{"compound": "Sr2VAlO5", "space_group": "No. 46", "method": "PBE+U", "a-axis lattice constant [Å]": 15.10, "cell parameter along the b axis [Å]": 5.810, "lattice constant c [Å]": 5.570}
{"compound": "ordered MoS0.5Te1.5", "space_group": "No. 44", "system": "(010) in-plane biaxial strain of -1%", "method": "r2SCAN+rVV10", "a-axis lattice constant [Å]": 3.408, "cell parameter along the b axis [Å]": 28.44, "lattice constant c [Å]": 5.878, "theoretical density [g/cm³]": 7.073, "average nearest-neighbor distance [Å]": 2.611, "shortest Te–neighbor distance in the first coordination shell [Å]": 2.694}
{"compound": "NiSi", "space_group": "No. 59", "system": "(001) in-plane biaxial strain of -0.75%", "method": "PBE", "a-axis lattice constant [Å]": 3.009, "cell parameter along the b axis [Å]": 3.246, "lattice constant c [Å]": 4.741, "theoretical density [g/cm³]": 6.223, "average nearest-neighbor distance [Å]": 2.365, "shortest Ni–neighbor distance in the first coordination shell [Å]": 2.365, "measured": "NiSi (Pmmn): a = 3.021 Å (synchrotron powder XRD, on the paper's own axes); unstrained NiSi (B31 (MnP type), Pnma): density 5.86 g/cm³"}
{"compound": "YScGaN3", "space_group": "No. 44", "system": "15 GPa", "method": "PBEsol", "a-axis lattice constant [Å]": 3.130, "cell parameter along the b axis [Å]": 4.546, "lattice constant c [Å]": 9.284, "theoretical density [g/cm³]": 6.175, "average nearest-neighbor distance [Å]": 2.150, "shortest Sc–neighbor distance in the first coordination shell [Å]": 2.137}
{"compound": "In3AsSb2", "space_group": "No. 119", "system": "(001) in-plane biaxial strain of +0.75%", "method": "PBEsol", "a-axis lattice constant [Å]": 4.553, "lattice constant c [Å]": 18.90, "theoretical density [g/cm³]": 5.618, "average nearest-neighbor distance [Å]": 2.750, "shortest As–neighbor distance in the first coordination shell [Å]": 2.690, "longest As bond length in the first coordination shell [Å]": 2.690}
{"compound": "Bi2SbTe3", "space_group": "No. 156", "system": "+2.4% [1-100] uniaxial strain", "method": "PBE+D3(BJ)", "a-axis lattice constant [Å]": 4.455, "lattice constant c [Å]": 23.45, "theoretical density [g/cm³]": 7.718, "average nearest-neighbor distance [Å]": 3.079, "shortest Te–neighbor distance in the first coordination shell [Å]": 3.018, "longest Te bond length in the first coordination shell [Å]": 3.428}
{"compound": "Sc2Ge2Te5", "space_group": "No. 164", "system": "+1% [1-100] uniaxial strain", "method": "rev-vdW-DF2", "a-axis lattice constant [Å]": 4.198, "lattice constant c [Å]": 17.01, "theoretical density [g/cm³]": 5.617, "average nearest-neighbor distance [Å]": 2.918, "shortest Te–neighbor distance in the first coordination shell [Å]": 2.844, "longest Te bond length in the first coordination shell [Å]": 3.080}
{"compound": "BiRu2AsO6", "space_group": "R3", "method": "PBEsol", "a-axis lattice constant [Å]": 5.625, "lattice constant c [Å]": 12.64, "theoretical density [g/cm³]": 8.371, "average nearest-neighbor distance [Å]": 2.035, "shortest As–neighbor distance in the first coordination shell [Å]": 2.001, "longest As bond length in the first coordination shell [Å]": 2.001}
{"compound": "WCoGe", "space_group": "P-62m", "method": "PBEsol", "a-axis lattice constant [Å]": 5.989, "lattice constant c [Å]": 3.821, "theoretical density [g/cm³]": 13.24, "average nearest-neighbor distance [Å]": 2.402, "shortest W–neighbor distance in the first coordination shell [Å]": 2.553, "longest W bond length in the first coordination shell [Å]": 3.091}
{"compound": "orthorhombic LaScO3", "system": "+4.5% [100] uniaxial strain", "method": "PBEsol", "a-axis lattice constant [Å]": 6.023, "cell parameter along the b axis [Å]": 7.949, "lattice constant c [Å]": 5.558, "theoretical density [g/cm³]": 5.787, "average nearest-neighbor distance [Å]": 2.148, "shortest O–neighbor distance in the first coordination shell [Å]": 2.079, "measured": "LaScO3 (Pnma): a = 5.794, b = 8.095, c = 5.678 Å (295 K, on the paper's own axes); unstrained LaScO3 (perovskite, Pnma): density 5.786 g/cm³ (from unit-cell volume)"}
{"compound": "GeFe2O4", "space_group": "Fd-3m", "method": "PBE", "a-axis lattice constant [Å]": 8.453, "theoretical density [g/cm³]": 5.461, "average nearest-neighbor distance [Å]": 1.897, "measured": "a = 8.413 Å (diffraction), density 5.51 g/cm³ (spinel, calculated from cell)"}
{"compound": "Sc4SiO8", "space_group": "No. 12", "system": "1.5 GPa", "method": "r2SCAN", "a-axis lattice constant [Å]": 12.64, "cell parameter along the b axis [Å]": 3.072, "lattice constant c [Å]": 9.423, "theoretical density [g/cm³]": 3.796, "average nearest-neighbor distance [Å]": 1.915, "d_avg (Sc site to first-shell neighbours) [Å]": 2.117}
{"compound": "ordered W0.5Mo0.5Se0.25Te1.75", "space_group": "No. 156", "method": "rev-vdW-DF2", "a-axis lattice constant [Å]": 3.504, "lattice constant c [Å]": 27.94, "theoretical density [g/cm³]": 8.562, "average nearest-neighbor distance [Å]": 2.704}
{"compound": "Ge2BiSb3Te8", "space_group": "No. 8", "system": "3 GPa", "method": "r2SCAN", "a-axis lattice constant [Å]": 26.29, "cell parameter along the b axis [Å]": 4.204, "lattice constant c [Å]": 7.349, "theoretical density [g/cm³]": 7.150, "average nearest-neighbor distance [Å]": 2.950, "shortest Sb–neighbor distance in the first coordination shell [Å]": 2.967}
{"compound": "TiFeRuO5", "space_group": "No. 2", "method": "PBE+U", "a-axis lattice constant [Å]": 5.127, "cell parameter along the b axis [Å]": 5.481, "lattice constant c [Å]": 7.215}
{"compound": "ordered SnS1.5Se0.5", "space_group": "No. 44", "system": "-2.4% [100] uniaxial strain", "method": "r2SCAN", "a-axis lattice constant [Å]": 7.246, "cell parameter along the b axis [Å]": 7.529, "lattice constant c [Å]": 10.65, "theoretical density [g/cm³]": 4.715, "average nearest-neighbor distance [Å]": 2.590, "shortest Sn–neighbor distance in the first coordination shell [Å]": 2.562}